When Sn3N4 (Fd-3m) is measured, the bulk modulus is 158 GPa (powder, high-pressure X-ray diffraction in argon). According to PET-OMat-S (machine-learned potential), tritin tetranitride (Sn3N4) [P31c, No. 159] has a K0 of 106 GPa.
According to PBEsol, ordered CdSe0.5Te0.5 [R3m, No. 160] has a K0 of 46 GPa.
According to SevenNet-0 (machine-learned potential), TaSi4C5 [R3m, No. 160] has a K0 of 203 GPa.
At the MACE-MPA-0 (machine-learned potential) level, NbTiGe2Si2 [F222, No. 22] shows a K0 of 172 GPa.